Calculated properties

At the r2SCAN meta-GGA level, orthorhombic NbZrP in Pnma, orthorhombic shows a shear modulus of 107 GPa and a Young's modulus of 268 GPa.
According to r2SCAN+rVV10, 2H-BaNiO₃ has a bulk modulus of 104 GPa.
According to r2SCAN+rVV10, triclinic AuPS<sub>4</sub> in P-1, triclinic has a volume of 26 Å³ per atom. Experiment gives it a volume of 26.50 Å³/atom (diffraction).
According to r2SCAN+rVV10, tetragonal SnHgTeO<sub>6</sub> in P4<sub>2</sub>nm, tetragonal has a shear modulus of 47 GPa and a Young's modulus of 130 GPa.
At the r2SCAN meta-GGA level, cubic Rh<sub>3</sub>Ru<sub>3</sub>Ni<sub>2</sub>Sc<sub>8</sub> in Pm-3m, cubic shows a largest atomic moment of 0.36 μB, a magnetisation of 0.01 T, a size of the spin polarisation at Fermi level of 7 % and a lead of parallel spins over the best other order of 4 meV per magnetic atom.
At the r2SCAN meta-GGA level, KNaV2O6 in C2 shows a net moment of 0.0 μB per atom.
At the r2SCAN+rVV10 level, orthorhombic Zn(OH)<sub>2</sub>·H<sub>2</sub>O in Pna2<sub>1</sub>, orthorhombic shows a net moment of 0.0 μB per atom.
At the r2SCAN meta-GGA level, cubic antiperovskite Ca<sub>3</sub>GeO (spin-restricted) shows a density of 3.33 g/cm³ and a cohesive energy of 4.34 eV/atom.
At the r2SCAN meta-GGA level, tetragonal GaRhPt<sub>2</sub> in I4/mmm, tetragonal (spin-restricted) shows an energy of formation of -0.3 eV per atom.
According to r2SCAN+U, monoclinic VMnLa<sub>2</sub>O<sub>6</sub> in P2<sub>1</sub>/c, monoclinic has a density of 6.36 g/cm³.
At the r2SCAN meta-GGA level, monoclinic RuLuO<sub>4</sub> in Cm, monoclinic shows a net moment of 0.0 μB per atom.
At the r2SCAN meta-GGA level, triclinic PbLi<sub>2</sub>GeI<sub>6</sub> in P-1, triclinic shows a density of 4.68 g/cm³, an energy above competing phases of 60 meV/atom and a cohesive energy of 2.56 eV/atom.
At the DFT (PBE) level, hexagonal VUPa in P6<sub>3</sub>/mmc, hexagonal shows a volume of 19 Å³ per atom.
At the r2SCAN meta-GGA level, rhombohedral Mo<sub>3</sub>Li<sub>5</sub>O<sub>8</sub> in R3m, rhombohedral shows an energy of formation of -2.2 eV per atom.
At the r2SCAN meta-GGA level, trigonal Rb<sub>2</sub>SiF<sub>6</sub> in P-3m1, trigonal (spin-restricted) shows a volume of 15 Å³ per atom.
At the HSE06 hybrid DFT level, β-InSe in P63/mmc shows a calculated band gap of 1.3 eV. Measurements on it find a band gap of 1.34 eV (as the energy of the lowest free exciton, at 17 K, by optical absorption, on a single crystal).
At the r2SCAN meta-GGA level, hexagonal Sc<sub>5</sub>Si<sub>3</sub> in P6<sub>3</sub>/mcm, hexagonal shows a volume of 20 Å³ per atom.
According to r2SCAN meta-GGA, hexagonal GaCuTi in P6<sub>3</sub>/mmc, hexagonal has an energy of formation of -0.4 eV per atom.
According to r2SCAN meta-GGA, tetragonal Pt<sub>2</sub>KGe<sub>2</sub> in I4/mmm, tetragonal has an energy of formation of -0.5 eV per atom.
At the r2SCAN+rVV10 level, Li2CrMoO4 in Pmc21 shows a largest atomic moment of 1.89 μB, a magnetisation of 0.13 T and a size of the spin polarisation at Fermi level of 8 %.
According to r2SCAN meta-GGA, cubic Si<sub>3</sub>P<sub>2</sub>H<sub>6</sub> in I2<sub>1</sub>3, cubic has a density of 1.04 g/cm³, an energy above competing phases of 5 meV/atom and a cohesive energy of 3.23 eV/atom.
According to r2SCAN meta-GGA, trigonal Co<sub>4</sub>MnP in P3m1, trigonal has a net moment of 1.6 μB per atom.
At the HSE06 hybrid DFT level, tetragonal NaKO in I4<sub>1</sub>22, tetragonal shows a calculated least direct gap of 1.20 eV.
According to HSEsol, hexagonal SrBa<sub>2</sub>Na<sub>3</sub>P<sub>3</sub> in P-62m, hexagonal has a calculated least direct gap of 0.85 eV, a density of 3.52 g/cm³ and an energy above competing phases of 198 meV/atom.
At the r2SCAN meta-GGA level, tetragonal Pb<sub>2</sub>Lu<sub>2</sub>K<sub>2</sub>F in I4/mmm, tetragonal shows a calculated band gap of 0.0 eV.
At the spin-polarised G0W0 from r2SCAN level, cubic CrNiKF<sub>6</sub> in F-43m, cubic (start: r²SCAN) shows a margin from the conduction edge up to the lowest empty d level by G0W0 from r2SCAN of 0.00 eV.
According to r2SCAN meta-GGA, rhombohedral EuRbAs<sub>2</sub>O<sub>7</sub> in R3m, rhombohedral (remark: the magnetic order is undecided) has a largest atomic moment of 5.92 μB, a magnetisation of 0.32 T and a lead of parallel spins over the best other order of 0.0 meV per magnetic atom.
According to DFT (PBE), orthorhombic BiLu<sub>2</sub>LaO<sub>6</sub> in Pmc2<sub>1</sub>, orthorhombic (spin-restricted) has a calculated band gap of 3.3 eV.
According to r2SCAN+rVV10, monoclinic Bi<sub>3</sub>AgTe<sub>4</sub>Br<sub>2</sub> in C2/m, monoclinic has an energy of formation of -0.4 eV per atom.
At the r2SCAN meta-GGA level, monoclinic Fe<sub>3</sub>Ba<sub>3</sub>O<sub>7</sub> in C2/c, monoclinic shows a largest altermagnetic splitting of 0.22 eV, a mean altermagnetic splitting of 0.043 eV and a lead of the best altermagnetic order over the best other of 33.1 meV per magnetic atom.
According to r2SCAN+U, Ca3Fe5O12 in R3 has a largest atomic moment of 3.93 μB, a magnetisation of 0.65 T, a size of the spin polarisation at Fermi level of 100 % and a lead of parallel spins over the best other order of -40 meV per magnetic atom.
According to r2SCAN+U, orthorhombic VCrAlO<sub>4</sub> in Imma, orthorhombic has a volume of 10 Å³ per atom.